compound, space group, case, theory, remark, volume per atom [Å3/atom], experiment
Hf2ZrGeO8, C2/m, -, SevenNet-l3i5 (machine-learned potential), -, 12.1, -
ZrPdAg, I4mm, -, WC, -, 17.6, -
NaLi2Ba3SbBi2, Imm2, -, SevenNet-l3i5 (machine-learned potential), -, 35.0, -
anti-La2O3-type magnesium nitride, -, +3% biaxial strain in the (11-20) plane, BLYP, -, 12.5, -
SO3, P-421c, at 2 GPa, rev-vdW-DF2, -, 12.3, SO3 (Pna21) at ambient pressure: volume = 14.49 Å³/atom (diffraction)
Sc4P3S, Cmmm, -, r2SCAN+D3(BJ)-ATM, -, 18.3, -
Y3HfN4, Cmmm, -, MS-PBEl, -, 13.7, -
SnPd2Cu, P4/mmm, -, DFT (LDA), -, 14.6, -
Cd2OSe, I-42d, -, SevenNet-l3i5+D3(BJ) (machine-learned potential), -, 21.7, -
Mg3HfTi2Ag6, Cmmm, -, MACE-MPA-0 (machine-learned potential), doubtful: it relaxed to a cell whose proportions differ from the given one's by over 8%, 18.4, -
MnFe4Al3, P4/mmm, +2% uniaxial strain along [001], PET-OMat-S (machine-learned potential), -, 11.7, -
CaLaPt2Si4, Amm2, -, PET-OMat-S (machine-learned potential), -, 19.4, -
SrMg2Cd2, I4/mmm, -, DFT-PBEsol, -, 26.6, -
IrSn, Pm-3m, -, DFT-PBEsol, -, 17.2, IrSn (P63/mmc): volume = 19.05 Å³/atom (diffraction)
palladium diselenide, Pa-3, -, r2SCAN+SOC, -, 20.2, PdSe2 (Pbca): volume = 21.20 Å³/atom (diffraction)
NaCl-type tin monotelluride, -, -1.6% uniaxial strain along [001], HSE12, -, 31.5, unstrained SnTe (Fm-3m): volume = 31.55 Å³/atom (diffraction)
SrZnF4, I41/a, +0.5% biaxial strain in the (100) plane, DFT-r2SCAN, -, 14.4, unstrained SrZnF4 (I41/a): volume = 14.42 Å³/atom (diffraction)
Hf3WN6, Cmc21, -, DFT-r2SCAN, -, 12.1, -
TaRu2Co, Pmm2, -, DFT-r2SCAN, -, 13.6, -
CaMgAuSi2, I-4m2, -, DFT (LDA), -, 18.4, -
Hf2P3, Cmcm, -, DFT-PBEsol, -, 17.0, -
bismuth oxyselenide, I4/mmm, -0.75% uniaxial strain along [100], PET-MAD-S 1.6 (machine-learned potential), -, 18.5, unstrained Bi2O2Se (I4/mmm): volume = 18.49 Å³/atom (diffraction)
copper, Im-3m, -, optB88-vdW, -, 12.3, Cu (Fm-3m): volume = 11.81 Å³/atom (diffraction)
MgHg2S3, Cm, Imm2 order, DFT-r2SCAN, -, 24.9, -